DFT results

formula	space group	system	functional	remark	calculated bandgap energy [eV]	experiment
SnZr2Sr3O9	#123	-	HSE06	-	4.52	-
AlLaSi	#109	-	AM05	-	0.00	-
ordered SnS0.5Se0.5	#31	at 4 GPa	r2SCAN+rVV10	-	0.57	-
PbSrPI	#25	-	GLLB-SC	-	0.94	-
ordered In0.5Ga0.5N	#160	+1% uniaxial strain along [0001]	HSE06@PBE	-	1.13	In0.5Ga0.5N (alloy, wurtzite, P63mc): band gap 1.75 eV (film, 295 K, optical absorption)
Sn8S3Se5	C2/m	-	PBEsol	-	0.00	-
Si2SeCTe5	P3m1	at 1 GPa	LDA (VWN)	-	0.00	-
ordered In0.5Al0.5P0.5As0.5	#160	+2% biaxial strain in the (10-10) plane	HSE06@PBE	-	1.14	-
SnGe3Se4	Pm	-	HSE06@PBE	-	1.07	-
zinc-blende CdSe	-	-	HSE06	-	1.23	band gap 1.7 eV (zincblende, 300 K)
Mo2Ba3O7	#139	-2% biaxial strain in the (110) plane	PBE	-	0.00	-
SnO2	P6222	-	PBE+D3	-	1.96	SnO2 (rutile, P42/mnm): band gap 3.8 eV (powder, UV-vis-NIR diffuse reflectance)
ordered W0.5Mo0.5Se2	-	2D sheet, +1% biaxial strain in its plane	HSE03	-	1.83	-
B1 PbSe	-	-	HSE06	-	0.53	band gap 0.27 eV (powder, diffuse reflectance)
Si5CGe4	#160	-	r2SCAN	-	0.00	-
ordered AlTe0.25Se0.25S0.5	#156	+1.5% biaxial strain in the (0001) plane, other dimensions held	PBE	-	0.71	-
ZrSiC2	#186	-	LDA	-	0.76	-
ordered Hf0.5Zr0.5GeO4	#82	-1.5% biaxial strain in the (001) plane	PBEsol	-	4.19	-
AgBa2Sb	#225	-0.5% biaxial strain in the (110) plane	HSE06@PBE	-	0.50	-
La2CaS4	#122	-	HSE06@PBE	-	3.11	La2CaS4 (Th3P4 type, I-43d): band gap 2.7 eV (powder)
PbGaTi6	#187	+3% uniaxial strain along [11-20]	PBEsol	-	0.00	-
TiSi2O6	#5	+1.6% biaxial strain in the (001) plane	PBEsol	-	4.21	-
ZnMnSe2	#12	-2% biaxial strain in the (001) plane	LDA	doubtful: so small a gap may close between the k-points	0.05	-
delafossite CrAgO2	#166	-	PBEsol	not the ground state	0.28	band gap 1.68 eV